Computed values

We ran band alignment in G0W0 (on r2SCAN's bands) on the (011̄2) surface of berlinite (AlPO₄) and found that its ionisation energy by G0W0 is 10.56 eV and its electron affinity by G0W0 at the most stable face is 0.79 eV.
When Sr₂La₈ZrSi₅O₂₆ (P1) is calculated with r2SCAN, the energy of formation is -3.54 eV/atom.
We ran HSE06 on zinc-blende GaP (F4̄3m) and found that its calculated band gap is 2.28 eV. In the lab, it shows a band gap of 2.2 eV (surface-barrier photoresponse).
When Ca₂Ir₂Zn (Immm) is calculated with PBEsol, the density is 8.80 g/cm³, the energy above competing phases is 48 meV/atom and the states at Fermi level is 0.76 per eV per atom.